Simulation summary

At the PBE level, trigonal MoW2O9 (P-3m1) (under biaxial strain of +2% in the (0001) plane) (remark: doubtful: the gap is so narrow that the bands may be inverted) shows a hole mass (harmonic mean over directions) of 1.760 m_e. According to PET-OMat-S (machine-learned potential), LiNiGa (P-62m) has a lowest optical phonon at the zone centre (negative if imaginary) of -29.75 cm⁻¹. At the r²SCAN level, Sr2PbTi3O9 (P4/mmm) (at 4 GPa) (remark: doubtful) shows a hole mass (harmonic mean over directions) of 1.402 m_e. According to PBE, MnRuPtCo (P4mm) (on the lattice of MnFePtCo) has a density of states within about 0.2 eV of the Fermi level of 1.235 states/eV per atom, a mean Fermi velocity of 2.270 10⁵ m/s, a spin polarisation near the Fermi level of -5.24 % and a largest spin moment on one atom of 3.283 μB. At the r²SCAN level, orthorhombic B3Al3P5As (Pmm2) (remark: doubtful: it includes the strain energy of another functional's geometry) shows an energy of formation of -0.3 eV/atom. According to WC, tetragonal Ti2PbSrO6 (P4/mmm) (uniaxially strained by -1% along [001]) has a calculated smallest direct gap of 1.954 eV. At the r²SCAN level, tetragonal Zr2CaPbO6 (P4/mmm) shows a volume of 14 Å³/atom. At the PBE level, cubic Co3O4 (Fd-3m) (remark: doubtful) shows a volume of 9 Å³/atom. In experiments on it, the volume is 9.37 Å³/atom (diffraction). According to rigid-ion Morse (force field), tetragonal SrTiO3 (I4/mcm) (-1.2% biaxial strain in the (001) plane) (remark: doubtful) has an energy relative to the unstrained cell of 2.886 meV/atom and a mean in-plane stress, positive in tension of -3.262 GPa. According to LDA, TaPtS2Se2 (C2/m) has a density of states within about 0.2 eV of the Fermi level of 0.544 states/eV per atom. At the rigid-ion Morse (force field) level, rhombohedral NiCoO2 (R-3m) (under biaxial strain of +2.4% in the (11-20) plane) shows a volume of 10 Å³/atom. At the r²SCAN level, monoclinic MnMg2Se3 (C2/m) (remark: doubtful: it includes the strain energy of another functional's geometry) shows an energy of formation of -1.3 eV/atom. At the HSE06@PBE level, a nanosheet of Tl4O3 (isotropic in-plane strain of +2%) shows a calculated smallest direct gap of 2.095 eV. According to CHGNet 0.3.0+D3(BJ) (machine-learned potential), Sr2ZnMoO6 (Fm-3m) (+1% uniaxial strain along [001]) has a volume of 13 Å³/atom. Experimentally, unstrained Sr2ZnMoO6 (I4/m) has a volume of 12.46 Å³/atom (diffraction). According to PBE, tetragonal TiPbCaSrO6 (I-4) (remark: doubtful: it includes the strain energy of another functional's geometry) has an energy of formation of -2.4 eV/atom. At the r²SCAN level, Cs2CuMn3F12 (R-3m) shows a net moment of 0.7 μB/atom.